Simulation summary

ScPdAuAg (I-4m2), neutral Ag-on-Sc antisite defect (Ag_{Sc}), 32-site supercell
functional: HSE06 hybrid DFT
electronic DOS in a window of about ±0.4 eV centered on the Fermi energy: 0.338 states/eV per atom

CuPS(010) surface (Pnma), film thickness 5.3 Å
functional: HSE03
remark: doubtful: this k-mesh is coarse for a metal
VBM depth below vacuum: 5.37 eV

FePt2Ni (I-4m2)
functional: EAM (force field)
shear modulus (VRH average): 53.08 GPa
E_Hill: 147.2 GPa
elastic stiffness coefficient c11: 262.7 GPa
elastic stiffness coefficient c12: 196.6 GPa
elastic stiffness coefficient c13: 199.5 GPa
elastic stiffness coefficient c33: 237.2 GPa

Lu2Ge2O7 (C2/m)
functional: SevenNet-0 (machine-learned potential)
bulk modulus B: 138 GPa

MgAg2Zn6 (C2/m)
functional: DFT (PBEsol)
average distance from Ag to its 12 nearest neighbors: 2.812 Å

TiRh3 (Pm-3m), Bi-for-Ti substitution (Bi_{Ti}), sublattice concentration 1/8
functional: MS0
remark: doubtful: it includes the strain energy of another functional's geometry
substitution energy E_sub: 2.94 eV

TiPt (P4/mmm), neutral Pt vacancy (V_{Pt}), supercell size: 32 atoms, chemical potential limit: Ti-rich
functional: DFT (PBEsol)
formation energy E_f: 1.72 eV

Al5N4As (Cm), O-for-N substitution (O_{N}) (site 1 of 2), sublattice concentration 1/12
functional: r2SCAN meta-GGA
electronic DOS in a window of about ±0.4 eV centered on the Fermi energy: 0.062 states/eV per atom

Mg2Cd2S3Se (P4/mmm)
functional: WC
formation enthalpy: -0.96 eV/atom

La4GePTe2 (P2/m), neutral Te-on-P antisite defect (Te_{P}), 32-atom cell, μi = μi(pure element)
functional: r2SCAN meta-GGA
formation energy E_f: 0.03 eV

Na3NbSe4(001) surface (I-43m), film thickness 18.4 Å
functional: DFT (PBEsol)
surface energy per unit area: 0.23 J/m²

LiH3O2 (C2/m)
functional: r2SCAN+D3(BJ)
cell volume per atom: 7.1 Å3/atom
experiment: volume 7.59 Å³/atom (diffraction)

Pt2CuAl2 (P4/mbm), neutral Cu vacancy (V_{Cu}), 30-site supercell
functional: vdW-DF-cx
electronic DOS in a window of about ±0.4 eV centered on the Fermi energy: 0.249 states/eV per atom

Cd2SeTe (Cm)
functional: HSE06 hybrid DFT
theoretical bandgap energy: 1.05 eV

Sr2CdO3 (Immm), neutral Cu interstitial (Cu_{i}), 30-site supercell
functional: optB86b-vdW
theoretical largest gap near EF: 1.844 eV
theoretical E_gap (HOMO-LUMO): 0.000 eV

V5W4Cr(110) surface (P4/mmm), film thickness 4.3 Å
functional: r2SCAN meta-GGA
avg. NN distance rNN: 2.449 Å
film thickness measured between the outermost atomic centers: 2.043 Å
min. internuclear distance: 2.296 Å